Calculated properties

Q: What does r²SCAN+D4 give for Ga₄InAlCu₂La₂ in Pmm2 (+1.5% biaxial (100) strain at constant perpendicular cell length)?
A: The density of electronic states g(E) within roughly 0.2 eV on either side of the Fermi level is 0.275 states/eV per atom.

Q: What does DFT-PBEsol give for GaFeMn₆O₂ in Fm3̄m (remark: doubtful: the run may have ended in a false, metastable or unconverged electronic or spin state)?
A: The density of electronic states g(E) within roughly 0.2 eV on either side of the Fermi level is 0.869 states/eV per atom, the spin polarization around the Fermi energy is -10.65 % and the maximum local spin moment is 2.891 Bohr magnetons.

Task: estimate the DFT-HSE06 result for BiZnCaSb in I4/mmm (+1% biaxial (100) strain at constant perpendicular cell length).
Answer: density of electronic states g(E) within roughly 0.2 eV on either side of the Fermi level 0.123 states/eV per atom, elastic strain energy 1.514 meV/atom and average of the two in-plane principal stresses (tension taken as positive) 0.837 GPa

Task: estimate the DFT-PBEsol result for Ti₅Ta₄ in I4/mmm.
Answer: density of electronic states g(E) within roughly 0.2 eV on either side of the Fermi level 1.873 states/eV per atom

Q: What does DFT-r2SCAN give for NiLaO₂ in P4/mmm?
A: The density of electronic states g(E) within roughly 0.2 eV on either side of the Fermi level is 0.119 states/eV per atom and the spin polarization around the Fermi energy is 62.41 %.

Task: estimate the DFT-PBEsol result for Tl₂PdIr₂FeTi₂ in P4̄m2.
Answer: density of electronic states g(E) within roughly 0.2 eV on either side of the Fermi level 0.451 states/eV per atom, G_VRH 70.59 GPa, polycrystalline Young's modulus (Hill) 189.0 GPa, single-crystal elastic constant C11 247.8 GPa, single-crystal elastic constant C12 158.1 GPa and single-crystal elastic constant C13 171.1 GPa

Q: What does DFT-r2SCAN give for Co₃Si in P6₃/mmc (under uniaxial strain of +1.5% in the [11̄00] direction)?
A: The density of electronic states g(E) within roughly 0.2 eV on either side of the Fermi level is 0.925 states/eV per atom, the elastic strain energy is 2.735 meV/atom and the uniaxial normal stress (compression negative) is 5.666 GPa.

Q: What does DFT-HSE06 give for B2 GaCo in Pm3̄m (+1.5% equibiaxial strain in (111))?
A: The density of electronic states g(E) within roughly 0.2 eV on either side of the Fermi level is 0.276 states/eV per atom, the average v_F is 3.632 10⁵ m/s, the elastic strain energy is 5.745 meV/atom and the average of the two in-plane principal stresses (tension taken as positive) is 5.339 GPa.

Q: What does DFT-r2SCAN give for vanadium digermanide (VGe₂) in P6₂22 (remark: doubtful: the average over energy may be far from the value at the Fermi level itself, and can even change the other way)?
A: The density of electronic states g(E) within roughly 0.2 eV on either side of the Fermi level is 0.577 states/eV per atom.

Task: estimate the DFT-HSE06 result for CsZn4Sb2As in P4/mmm.
Answer: density of electronic states g(E) within roughly 0.2 eV on either side of the Fermi level 0.083 states/eV per atom

Q: What does DFT-PBEsol give for Au₃Hf₅ in P4/mmm (strained +1.5% in shear between [110] and [001])?
A: The density of electronic states g(E) within roughly 0.2 eV on either side of the Fermi level is 0.716 states/eV per atom, the elastic strain energy is 0.864 meV/atom and the shear stress τ is 1.047 GPa.

Q: What does DFT-r2SCAN give for Ti₂Se in P6₃/mmc?
A: The density of electronic states g(E) within roughly 0.2 eV on either side of the Fermi level is 0.658 states/eV per atom, the G_VRH is 66.63 GPa, the polycrystalline Young's modulus (Hill) is 168.2 GPa, the single-crystal elastic constant C11 is 169.6 GPa, the single-crystal elastic constant C12 is 78.80 GPa and the single-crystal elastic constant C13 is 80.80 GPa.

Q: What does DFT-PBEsol give for Sr₃SiO in Pm3̄m (with the lattice vectors of Ca₃SiO)?
A: The density of electronic states g(E) within roughly 0.2 eV on either side of the Fermi level is 0.045 states/eV per atom.

Task: estimate the rev-vdW-DF2 result for HfTiS2Se2 in P-3m1.
Answer: density of electronic states g(E) within roughly 0.2 eV on either side of the Fermi level 0.260 states/eV per atom

Q: What does DFT-PBEsol give for Co4Pd3Fe2 in C2/m?
A: The density of electronic states g(E) within roughly 0.2 eV on either side of the Fermi level is 0.932 states/eV per atom, the spin polarization around the Fermi energy is -68.07 % and the maximum local spin moment is 2.792 Bohr magnetons.

Q: What does DFT (LDA) give for AgSr₅ in P4/mmm (-2% equibiaxial strain in (100))?
A: The density of electronic states g(E) within roughly 0.2 eV on either side of the Fermi level is 0.765 states/eV per atom, the elastic strain energy is 5.595 meV/atom and the average of the two in-plane principal stresses (tension taken as positive) is -1.152 GPa.

Q: What does v2-sregTM give for Zn3CuS4 in P-43m (+3% uniaxial strain along [111], other dimensions held)?
A: The density of electronic states g(E) within roughly 0.2 eV on either side of the Fermi level is 0.659 states/eV per atom.

Q: What does BEEF-vdW give for LaYSbBi in R3m (ε = +2% along [112̄0], all other strain components zero)?
A: The density of electronic states g(E) within roughly 0.2 eV on either side of the Fermi level is 0.144 states/eV per atom.

Task: estimate the DFT-r2SCAN result for SnGeSi₄C₄ in Cm.
Answer: density of electronic states g(E) within roughly 0.2 eV on either side of the Fermi level 0.079 states/eV per atom

Q: What does DFT-r2SCAN give for Pd3Se4 in C2/m (-1% uniaxial strain along [100])?
A: The density of electronic states g(E) within roughly 0.2 eV on either side of the Fermi level is 0.448 states/eV per atom.

Task: estimate the DFT-r2SCAN result for A15 Ti₃Sb.
Answer: density of electronic states g(E) within roughly 0.2 eV on either side of the Fermi level 1.585 states/eV per atom

Q: What does DFT-PBEsol give for W2CoPt4Cu in P4/mmm?
A: The density of electronic states g(E) within roughly 0.2 eV on either side of the Fermi level is 1.201 states/eV per atom, the spin polarization around the Fermi energy is 2.72 % and the maximum local spin moment is 1.219 Bohr magnetons.

Task: estimate the DFT-PBEsol result for rutile-type copper(II) fluoride in P4₂/mnm (remark: not the ground state).
Answer: density of electronic states g(E) within roughly 0.2 eV on either side of the Fermi level 0.861 states/eV per atom and maximum local spin moment 0.552 Bohr magnetons
Measurements on CuF2 (P21/c) find an ordered moment of 0.75 μB (for Cu, at 1.9 K, by neutron diffraction, on a powder).

Q: What does DFT-PBEsol give for PbHf₃ in Pm3̄n?
A: The density of electronic states g(E) within roughly 0.2 eV on either side of the Fermi level is 1.224 states/eV per atom.